Calculated properties

compound & symmetry & theory & remark & volume [Å³ per atom] & measured \\
\hline
Ga2Al3As5 & Imm2 & DFT (PBE) & - & 24 & - \\
Al2BN3 & Cmc21 & DFT (PBEsol) & - & 9 & - \\
Cl2 F2 Mn1 Zn1 & Cmmm & DFT (PBEsol) & - & 16 & - \\
MoPt2-type VNi$_{2}$ & - & MEAM (force field) & doubtful: it relaxed to a cell whose proportions differ from the given one's by over 8% & 12 & volume = 11.57 Å³/atom (diffraction) \\
Si3C & Imm2 & PET-OMat-S (machine-learned potential) & - & 15 & - \\
P4 Sb2 Zn3 & P$\bar{4}$3m & DFT (PBE) & - & 24 & - \\
Al3 Ge1 Hf8 & P422 & PET-OMat-S (machine-learned potential) & - & 20 & - \\
Ga1 Rb1 S2 & C2/c & PET-OMat-S (machine-learned potential) & - & 31 & - \\
Al3 In5 N4 P4 & Cm & SevenNet-l3i5 (machine-learned potential) & - & 19 & - \\
Ca3SiN & Pm-3m & DFT (PBEsol) & - & 21 & - \\
Cd4 S3 Te1 & Pm$\bar{3}$m & r2SCAN meta-GGA & - & 22 & - \\
Hf1 O4 Zr1 & Pmmn & SevenNet-l3i5 (machine-learned potential) & - & 12 & - \\